Simulation summary

trigonal ordered Na$_{0.5}$Li$_{0.5}$Se$_{0.5}$S$_{0.5}$ [P3m1] by PBE+D3(BJ) => calculated band gap 0.65 eV
rhombohedral Ag$_{3}$Al$_{4}$(11$\bar{2}$0) surface [R3m], 5.8 Å film by DFT-PBE => calculated band gap 0.00 eV
Y2O3 [R-3c], (0001) surface, 5.1 Å film by HSE06@PBE => calculated band gap 3.48 eV; vs lab value: bulk Y2O3 (bixbyite, Ia-3): band gap 5.5 eV
BN, film with its surfaces parallel to the (110) planes, about 8 Å thick, with Al for the outermost B by DFT (r2SCAN) => calculated band gap 0.33 eV
tetragonal Bi$_{2}$O$_{2}$Se [I4/mmm] by r2SCAN+D4 => calculated band gap 0.87 eV
monoclinic Ni$_{3}$PtGeSi$_{3}$ [Pm] by revTPSS => calculated band gap 0.00 eV
Zr3Sn3N8 [R-3m] by DFT-PBEsol => calculated band gap 0.00 eV
monoclinic LaYTa$_{2}$O$_{8}$ [C2] by HSE06@PBE => calculated band gap 5.86 eV
tetragonal TiTa$_{2}$N$_{3}$(0 0 1) surface [I4/mmm], 19.5 Å film by DFT (r2SCAN) => calculated band gap 0.00 eV
monoclinic Al$_{3}$AsP$_{2}$O$_{12}$ [C2] by DFT-PBEsol => calculated band gap 4.50 eV
trigonal ordered Sn$_{0.25}$Ge$_{0.75}$S$_{1.75}$Se$_{0.25}$ [P3m1] by hybrid DFT (HSE06) => calculated band gap 0.72 eV
gamma-InSe [R3m], freestanding sheet, 2 layers by HSE06@PBE => calculated band gap 1.70 eV; vs lab value: InSe (gamma, layered, R3m): optical gap 1.9 eV (few layers, 2 layers, photoluminescence)
MoWTe4, sheet by hybrid DFT (HSE06) (remark: doubtful: the step to a band edge, which was taken from another method's bands, may not hold here) => calculated band gap 1.70 eV
alpha-NaCoO$_{2}$ by hybrid DFT (HSE06) => calculated band gap 4.05 eV
tetragonal ordered Mo$_{0.25}$W$_{0.75}$S$_{3}$ [P4] by rev-vdW-DF2 => calculated band gap 0.81 eV
AlIn3P2As2 [Fmm2] by HSE06@PBE => calculated band gap 1.33 eV